{"compound": "ordered In0.5Ga0.5Sb0.5As0.5", "space_group": "Cm", "system": "under 1 GPa pressure", "method": "SevenNet-l3i5 (machine-learned potential)", "cell volume per atom [Å³ per atom]": 29.2}
{"compound": "B1 yttrium(III) nitride", "system": "biaxial ε_∥ = -0.8%, (110) plane", "method": "revM06", "cell volume per atom [Å³ per atom]": 14.5, "lab value": "unstrained YN (Fm-3m): volume = 14.65 Å³/atom (diffraction)"}
{"compound": "Mo2VReS8", "space_group": "Imm2", "method": "r2SCAN+D3(BJ)", "cell volume per atom [Å³ per atom]": 17.5}
{"compound": "ordered Mo0.25W0.75Rh2", "space_group": "P-1", "method": "MACE-MPA-0 (machine-learned potential)", "cell volume per atom [Å³ per atom]": 14.6}